{"compound": "antimonselite (antimony triselenide)", "system": "sheet, 1-layer", "method": "optB88-vdW", "IP [eV]": 5.47, "observed": "Sb2Se3 (orthorhombic, Pbnm setting, Pnma): ionisation energy 5.13 eV ((100) face, XPS valence band edge and secondary electron cut-off)"}